We ran GGA-PBE on cubic SrPtSi (0 0 1) (P213) (13.1-Å-thick slab) and found that its work function is 3.35 eV.
We ran GGA-PBE on orthorhombic palladium monosilicide (0 1 0) (10.4-Å-thick slab) and found that its work function is 4.63 eV.
We ran r²SCAN on the (11-20) surface of ThPd2H2 (P6/mmm) (6.9 Å film) and found that its work function is 3.65 eV.
When orthorhombic AgCuAl (1 0 0) (Imm2) (9.1-Å-thick slab) is calculated with optB86b-vdW, the work function is 4.47 eV.
We ran GGA-PBE on the (100) surface of Au2Cu5 (C2/m) (8.7 Å film) and found that its work function is 4.67 eV.
When tetragonal TiTaC2 (1 1 0) (P4/mmm) (11.0-Å-thick slab) is calculated with optB88-vdW, the work function is 4.06 eV.
When a (110)-oriented slab of NiAl (nickel monoaluminide) (thickness ~10 Å, Sn replacing the outermost Al atoms) is calculated with RPBE, the work function is 3.78 eV.
When a (010)-oriented slab of InSn (thickness ≈ 10 Å, indexed as {110} in the underlying cubic cell, Al substituted for the outermost In) is calculated with WC, the work function is 3.91 eV.
We ran rVV10 on hexagonal RuIr (11-20) (P-6m2) (9.6-Å-thick slab) and found that its work function is 5.01 eV.
We ran AM05 on the (10-10) surface of hexagonal TaN (tantalum mononitride) (P-62m) (16.4-Å-thick slab) and found that its work function is 3.89 eV. Experiment gives TaN (phase not stated) a work function of 4.3 eV (film, approximate, gate metal).
We ran LDA on the (0001) surface of rhombohedral GaP (gallium(III) phosphide) (R-3m) (12.9-Å-thick slab) and found that its work function is 4.68 eV. Experimentally, GaP (F-43m) has a work function of 4.8 eV.
When orthorhombic Fe2CoNi (1 0 0) (Imm2) (7.4-Å-thick slab) is calculated with r²SCAN, the work function is 4.17 eV.
We ran GGA-PBE on the (0 0 1) surface of cubic Na (elemental sodium) (Pm-3n) (4.1-Å-thick slab) and found that its work function is 2.63 eV. Experiment gives Na (phase not stated) a work function of 2.75 eV (polycrystal or average over low-index faces).
We ran GGA-PBE on hcp yttrium (11-20) (P63/mmc) (5.4-Å-thick slab) and found that its work function is 2.87 eV. Experimentally, Y (hcp, P63/mmc) has a work function of 3.1 eV (polycrystal).
When the (10-10) surface of hexagonal GaSe (gallium(II) selenide) (P63/mmc) (13.1-Å-thick slab) is calculated with MS2, the work function is 4.88 eV. In experiments on GaSe (P-6m2), the work function is 5.2 eV (ultraviolet photoemission in ultrahigh vacuum).
When a (100) film of TiNbO4 (about 10 Å thick ({110} on the underlying tetragonal axes), with S for the outermost O) is calculated with PBEsol+U, the work function is 5.29 eV.
We ran GGA-PBEsol on a neutral Zr antisite on the Pb site in a sheet of PbZrS2F2 (simulation box of 24 atoms) (remark: doubtful) and found that its work function is 5.01 eV.
We ran GGA-PBEsol on tetragonal BaNi2AsP (1 0 0) (I4mm) (7.9-Å-thick slab) and found that its work function is 3.69 eV.
When orthorhombic ordered PtGe0.5Si0.5 (0 1 0) (Pmc21) (12.2-Å-thick slab) is calculated with GGA-PBE, the work function is 4.62 eV.
When the (110) surface of RuAl2 (I4/mmm) (13.4 Å film) is calculated with GGA-PBE, the work function is 4.39 eV.
We ran PBEsol+D3(BJ) on an atomically thin sheet of tetragonal SnCuO2 (P4mm) (4 layers thick) (remark: doubtful) and found that its work function is 5.18 eV.
We ran GGA-PBEsol on orthorhombic KHg2 (1 0 0) (Imma) (7.6-Å-thick slab) and found that its work function is 3.06 eV.
When the (100) surface of HfWO4 (I-4m2) (4.0 Å film) is calculated with GGA-PBE, the work function is 3.81 eV.
We ran GGA-PBEsol on Pt2Mo-type VNi2 (0 1 0) (Immm) (8.8-Å-thick slab) and found that its work function is 4.63 eV.